Within r²SCAN, tetragonal AlO4Ta (space group I4_1md) (temperature: 300) is found to have a lattice thermal conductivity along the most conductive direction at 300 K (BTE, r2SCAN) of 11.04 W/(m K), a direction-averaged phonon thermal conductivity of the isotopically pure crystal at 300 K from the Boltzmann transport equation with r2SCAN of 10.86 W/(m K), a Γ_4ph/Γ_total of heat-carrying phonons at 300 K (r2SCAN, BTE) of 4.5 %, a Λ at κ_cum/κ_L = 0.5 (r2SCAN phonon BTE, 300 K) of 34.1 nm, a κ_lat along the a axis at 300 K from the phonon Boltzmann equation in r2SCAN of 11.04 W/(m K) and a b-axis κ_l at T = 300 K obtained by solving the BTE with the r²SCAN functional of 11.04 W/(m K). Experiment gives AlO4Ta (C2/m) a thermal conductivity of 3.9 W/(m K) (polycrystal, 94.5% dense, 298 K, laser flash with DSC heat capacity).